When CdBe4S3Se2 (R3m) is calculated with DFT-r2SCAN (remark: without LO-TO splitting), the maximum zone-center phonon frequency (no LO-TO splitting) is 641 cm⁻¹.

We ran PET-MAD-S 1.6+D3(BJ) (machine-learned potential) on ZnSiO3 (C2/m, #12) (+3% strain applied along the [010] axis) (remark: without LO-TO splitting) and found that its maximum zone-center phonon frequency (no LO-TO splitting) is 935 cm⁻¹.

We ran PET-MAD-S 1.6 (machine-learned potential) on MgGeN2 (P3m1, #156) (remark: without LO-TO splitting) and found that its maximum zone-center phonon frequency (no LO-TO splitting) is 850 cm⁻¹.

When C (Fd-3m, #227) is calculated with RPBE (remark: without LO-TO splitting), the maximum zone-center phonon frequency (no LO-TO splitting) is 1279 cm⁻¹. In the lab, it shows a highest zone-centre phonon of 1332 cm⁻¹ (diamond, single crystal, T2g, Raman).

We ran PBE+D3(BJ) on Ag2Li (P6/mmm, #191) (remark: without LO-TO splitting) and found that its maximum zone-center phonon frequency (no LO-TO splitting) is 250 cm⁻¹.

We ran DFT-PBEsol on zinc-blende AlP (F-43m, #216) (-1.5% strain applied along the [110] axis) (remark: without LO-TO splitting) and found that its maximum zone-center phonon frequency (no LO-TO splitting) is 442 cm⁻¹. In the lab, unstrained AlP (zincblende, F-43m) shows a zone-centre TO phonon of 54.5 meV.

We ran PET-OMat-S+D3(BJ) (machine-learned potential) on In2AsP (P-4m2, #115) (remark: without LO-TO splitting) and found that its maximum zone-center phonon frequency (no LO-TO splitting) is 296 cm⁻¹.

When cubic TiC (at 9 GPa) is calculated with PET-OMat-S (machine-learned potential) (remark: without LO-TO splitting), the maximum zone-center phonon frequency (no LO-TO splitting) is 503 cm⁻¹.

We ran DFT (LDA) on GaBNP (P-6m2, #187) (biaxial ε_∥ = -1%, (0001) plane) (remark: without LO-TO splitting) and found that its maximum zone-center phonon frequency (no LO-TO splitting) is 1025 cm⁻¹.

When CsCl-type RuSi (Pm-3m, #221) is calculated with DFT-PBEsol (remark: without LO-TO splitting), the maximum zone-center phonon frequency (no LO-TO splitting) is 238 cm⁻¹.

We ran DFT (LDA) on Sn2Cu3Ag3 (Pmm2, #25) (remark: without LO-TO splitting) and found that its maximum zone-center phonon frequency (no LO-TO splitting) is 196 cm⁻¹.

When Zr3Si3N8 (R3) is calculated with SevenNet-l3i5 (machine-learned potential) (remark: without LO-TO splitting), the maximum zone-center phonon frequency (no LO-TO splitting) is 847 cm⁻¹.

When Sn2In3Ag3 (Pm, #6) is calculated with MACE-MPA-0 (machine-learned potential) (remark: without LO-TO splitting), the maximum zone-center phonon frequency (no LO-TO splitting) is 129 cm⁻¹.

When SnRbCsBr6 (F-43m, #216) is calculated with DFT-PBE (remark: without LO-TO splitting), the maximum zone-center phonon frequency (no LO-TO splitting) is 196 cm⁻¹.

We ran PBE+D3(BJ) on 1T-HfS2 (remark: without LO-TO splitting) and found that its maximum zone-center phonon frequency (no LO-TO splitting) is 333 cm⁻¹. As measured, it has a highest zone-centre phonon of 340.2 cm⁻¹ (1T, 300 K, Raman scattering).

When Zr3SrBa2O9 (Pmm2, #25) is calculated with MACE-MPA-0 (machine-learned potential) (remark: without LO-TO splitting), the maximum zone-center phonon frequency (no LO-TO splitting) is 765 cm⁻¹.

When ZrS2 (P42/nmc, #137) is calculated with PET-MAD-S 1.6 (machine-learned potential) (remark: without LO-TO splitting), the maximum zone-center phonon frequency (no LO-TO splitting) is 385 cm⁻¹. In experiments on ZrS2 (1T trigonal, P-3m1), the highest zone-centre phonon is 334 cm⁻¹ (300 K, micro-Raman spectroscopy).

We ran revPBE on rock-salt NaCl (Fm-3m, #225) (in the AgCl lattice) (remark: without LO-TO splitting) and found that its maximum zone-center phonon frequency (no LO-TO splitting) is 155 cm⁻¹. As measured, NaCl (Fm-3m) has a highest zone-centre phonon of 164 cm⁻¹ (film, far-infrared transmission).

When MnPt2Pd9 (P-3m1) is calculated with SevenNet-l3i5 (machine-learned potential) (remark: without LO-TO splitting), the maximum zone-center phonon frequency (no LO-TO splitting) is 205 cm⁻¹.

We ran MACE-MPA-0+D3(BJ) (machine-learned potential) on a sheet of MoSe2 (remark: without LO-TO splitting) and found that its maximum zone-center phonon frequency (no LO-TO splitting) is 339 cm⁻¹.

We ran DFT-PBE on ScMg2TaO6 (Fm-3m) (remark: without LO-TO splitting) and found that its maximum zone-center phonon frequency (no LO-TO splitting) is 919 cm⁻¹.

When zinc-blende InP (biaxial ε_∥ = +3%, (001) plane) is calculated with PBE+D3(BJ) (remark: without LO-TO splitting), the maximum zone-center phonon frequency (no LO-TO splitting) is 288 cm⁻¹. In experiments on unstrained InP (zinc blende, F-43m), the highest zone-centre phonon is 305 cm⁻¹ (single crystal, 300 K, Raman scattering).

When Al6NbTa (C2/m, #12) is calculated with PET-OMat-S (machine-learned potential) (remark: without LO-TO splitting), the maximum zone-center phonon frequency (no LO-TO splitting) is 350 cm⁻¹.

When Sc2InN3 (Immm) (-3.6% uniaxial strain along [100]) is calculated with DFT-PBE (remark: without LO-TO splitting), the maximum zone-center phonon frequency (no LO-TO splitting) is 565 cm⁻¹.